We ran DFT-PBE on trigonal Eu3STe2 (P-3m1, #164) and found that its elastic constant C44 is 37.52 GPa, its largest spin moment on one atom is 6.817 μB, its Poisson's ratio (Hill average) is 0.215, its longitudinal speed of sound in a polycrystal is 3.365 km/s, its transverse speed of sound in a polycrystal is 2.027 km/s and its elastic Debye temperature is 211.7 K. We ran DFT-PBEsol on Sn3N4 (I-43d) and found that its elastic constant C44 is 65.27 GPa. When rocksalt ZrN (Fm-3m, #225) is calculated with vdW-DF-cx, the elastic constant C44 is 123.0 GPa, the Poisson's ratio (Hill average) is 0.253, the longitudinal speed of sound in a polycrystal is 8.179 km/s, the transverse speed of sound in a polycrystal is 4.703 km/s and the elastic Debye temperature is 679.9 K. When it is measured, the C44 is 138 GPa (295 K, neutron scattering), the Poisson's ratio is 0.26 and the Debye temperature is 515 K (B1, calorimetric, computed per mole of metal atoms, not per mole of all atoms, low-temperature specific heat). We ran DFT-PBE on Pd and found that its elastic constant C44 is 64.72 GPa, its Poisson's ratio (Hill average) is 0.383, its longitudinal speed of sound in a polycrystal is 4.436 km/s, its transverse speed of sound in a polycrystal is 1.934 km/s and its elastic Debye temperature is 262.1 K. Experiment gives it a C44 of 71.6 GPa (fcc), a Poisson's ratio of 0.39 (fcc), a longitudinal speed of sound of 4.54 km/s (fcc, 293 K), a transverse speed of sound of 2.005 km/s (cubic, 0 K) and a Debye temperature of 275 K (fcc, 298 K, calorimetric). When tetragonal PbAl2ZrO6 (P4/mmm, #123) is calculated with SevenNet-0+D3(BJ) (machine-learned potential), the elastic constant C44 is 106.8 GPa, the Poisson's ratio (Hill average) is 0.287, the longitudinal speed of sound in a polycrystal is 6.951 km/s, the transverse speed of sound in a polycrystal is 3.801 km/s and the elastic Debye temperature is 579.6 K. We ran PET-OMat-S+D3(BJ) (machine-learned potential) on tetragonal In2GaAlP4 (P-4m2, #115) (on the lattice of In2GaAlAs4) and found that its elastic constant C44 is 44.90 GPa, its Poisson's ratio (Hill average) is 0.160, its longitudinal speed of sound in a polycrystal is 4.941 km/s, its transverse speed of sound in a polycrystal is 3.144 km/s and its elastic Debye temperature is 349.3 K. We ran PET-OMAD-S (machine-learned potential) on rhombohedral Hf3Ge3N8 (R-3m, #166) and found that its elastic constant C44 is 101.1 GPa, its Poisson's ratio (Hill average) is 0.260, its longitudinal speed of sound in a polycrystal is 6.554 km/s, its transverse speed of sound in a polycrystal is 3.732 km/s and its elastic Debye temperature is 545.5 K. When trigonal Ni3In5Al (P3m1, #156) is calculated with MACE-MPA-0 (machine-learned potential), the elastic constant C44 is 34.59 GPa. When rhombohedral YInO3 (R32, #155) is calculated with MACE-MPA-0 (machine-learned potential), the elastic constant C44 is 56.27 GPa. We ran EAM (force field) on Fe6CoNi (P4/mmm) and found that its elastic constant C44 is 116.4 GPa. When trigonal ordered Cd0.25Zn0.75O (P3m1, #156) is calculated with DFT-PBEsol, the elastic constant C44 is 23.64 GPa, the Poisson's ratio (Hill average) is 0.391, the longitudinal speed of sound in a polycrystal is 5.321 km/s, the transverse speed of sound in a polycrystal is 2.255 km/s and the elastic Debye temperature is 324.9 K. When Al3P2As (P3m1) is calculated with GFN1-xTB (tight binding), the elastic constant C44 is 29.73 GPa, the Poisson's ratio (Hill average) is 0.287, the Vickers hardness (empirical estimate) is 5.200 GPa, the longitudinal speed of sound in a polycrystal is 6.406 km/s, the transverse speed of sound in a polycrystal is 3.501 km/s and the elastic Debye temperature is 418.3 K. When B2 W0.5Mo0.5 is calculated with DFT-r2SCAN, the elastic constant C44 is 128.1 GPa, the Poisson's ratio (Hill average) is 0.291, the longitudinal speed of sound in a polycrystal is 5.769 km/s, the transverse speed of sound in a polycrystal is 3.131 km/s and the elastic Debye temperature is 414.1 K. When Hg5Zn3S7Se (P3m1) is calculated with PET-OMat-S (machine-learned potential), the elastic constant C44 is 18.31 GPa, the Poisson's ratio (Hill average) is 0.336, the longitudinal speed of sound in a polycrystal is 3.524 km/s, the transverse speed of sound in a polycrystal is 1.750 km/s and the elastic Debye temperature is 200.6 K. We ran PET-OMat-S (machine-learned potential) on tetragonal Y2MnFePb2 (P-4m2, #115) and found that its elastic constant C44 is 10.24 GPa. We ran PET-OMAD-S (machine-learned potential) on trigonal LaSc2N3 (P-3m1, #164) and found that its elastic constant C44 is 97.07 GPa. When trigonal MgCd2Co3O6 (P3m1, #156) is calculated with MACE-MPA-0 (machine-learned potential), the elastic constant C44 is 16.94 GPa, the Poisson's ratio (Hill average) is 0.400, the longitudinal speed of sound in a polycrystal is 5.368 km/s, the transverse speed of sound in a polycrystal is 2.192 km/s and the elastic Debye temperature is 309.0 K. We ran Stillinger-Weber (force field) on trigonal ordered ZnSe0.5Te0.5 (P3m1, #156) and found that its elastic constant C44 is 28.31 GPa. We ran DFT-PBE on trigonal GaAlAsSb (P3m1, #156) and found that its elastic constant C44 is 26.27 GPa. We ran AM05 on Ag and found that its elastic constant C44 is 54.07 GPa, its Poisson's ratio (Hill average) is 0.361, its longitudinal speed of sound in a polycrystal is 3.876 km/s, its transverse speed of sound in a polycrystal is 1.808 km/s and its elastic Debye temperature is 237.4 K. When it is measured, the C44 is 46.5 GPa (single crystal, 300 K), the Poisson's ratio is 0.37 (fcc), the longitudinal speed of sound is 3.65 km/s (isotropic), the transverse speed of sound is 1.59 km/s (polycrystal, 293 K) and the Debye temperature is 215 K (representative value). We ran MACE-MPA-0 (machine-learned potential) on tetragonal InAgO (P4/mmm, #123) and found that its elastic constant C44 is 1.29 GPa, its Poisson's ratio (Hill average) is 0.461, its longitudinal speed of sound in a polycrystal is 3.463 km/s, its transverse speed of sound in a polycrystal is 0.935 km/s and its elastic Debye temperature is 122.9 K. When TbCoAgB2 (I-4m2) is calculated with PET-OMat-S (machine-learned potential), the elastic constant C44 is 82.87 GPa, the Poisson's ratio (Hill average) is 0.286, the longitudinal speed of sound in a polycrystal is 5.272 km/s, the transverse speed of sound in a polycrystal is 2.885 km/s and the elastic Debye temperature is 408.6 K. When trigonal Cd2Zn2Se2TeS (P3m1, #156) is calculated with DFT-PBEsol, the elastic constant C44 is 16.13 GPa, the Poisson's ratio (Hill average) is 0.344, the longitudinal speed of sound in a polycrystal is 3.829 km/s, the transverse speed of sound in a polycrystal is 1.868 km/s and the elastic Debye temperature is 211.8 K. We ran PET-OMat-S (machine-learned potential) on In4AuSb5 (R3m) and found that its elastic constant C44 is 5.72 GPa, its Poisson's ratio (Hill average) is 0.393, its longitudinal speed of sound in a polycrystal is 2.960 km/s, its transverse speed of sound in a polycrystal is 1.243 km/s and its elastic Debye temperature is 127.9 K. When trigonal InBNP (P3m1, #156) is calculated with MACE-MPA-0 (machine-learned potential), the elastic constant C44 is 27.49 GPa, the Poisson's ratio (Hill average) is 0.283, the longitudinal speed of sound in a polycrystal is 5.065 km/s, the transverse speed of sound in a polycrystal is 2.784 km/s and the elastic Debye temperature is 381.5 K. We ran PET-OMat-S+D3(BJ) (machine-learned potential) on trigonal ordered HgS0.5Te0.5 (P3m1, #156) (on the lattice of Cd2STe) and found that its elastic constant C44 is 5.69 GPa, its Poisson's ratio (Hill average) is 0.422, its longitudinal speed of sound in a polycrystal is 2.802 km/s, its transverse speed of sound in a polycrystal is 1.028 km/s and its elastic Debye temperature is 112.1 K. When rhombohedral La2PbTiO6 (R-3, #148) is calculated with MACE-MPA-0+D3(BJ) (machine-learned potential), the elastic constant C44 is 27.23 GPa, the Poisson's ratio (Hill average) is 0.347, the longitudinal speed of sound in a polycrystal is 4.726 km/s, the transverse speed of sound in a polycrystal is 2.290 km/s and the elastic Debye temperature is 311.3 K. When tetragonal Rb2NiO2 (I4/mmm, #139) is calculated with MACE-MPA-0 (machine-learned potential), the elastic constant C44 is 13.90 GPa, the Poisson's ratio (Hill average) is 0.254, the longitudinal speed of sound in a polycrystal is 3.639 km/s, the transverse speed of sound in a polycrystal is 2.090 km/s and the elastic Debye temperature is 240.5 K. When hexagonal ThIrIn (P-62m, #189) is calculated with MACE-MPA-0 (machine-learned potential), the elastic constant C44 is 52.37 GPa, the Poisson's ratio (Hill average) is 0.357, the longitudinal speed of sound in a polycrystal is 3.667 km/s, the transverse speed of sound in a polycrystal is 1.731 km/s and the elastic Debye temperature is 204.3 K. We ran MACE-MPA-0+D3(BJ) (machine-learned potential) on trigonal Mg3CdZn2S6 (P3m1, #156) and found that its elastic constant C44 is 14.80 GPa, its Poisson's ratio (Hill average) is 0.364, its longitudinal speed of sound in a polycrystal is 5.299 km/s, its transverse speed of sound in a polycrystal is 2.447 km/s and its elastic Debye temperature is 293.5 K. We ran EAM (force field) on Ti2CoCu (P4/mmm) and found that its elastic constant C44 is 87.71 GPa. When cubic Li2AuGe (F-43m, #216) is calculated with DFT-PBEsol, the elastic constant C44 is 66.58 GPa and the Poisson's ratio (Hill average) is 0.287.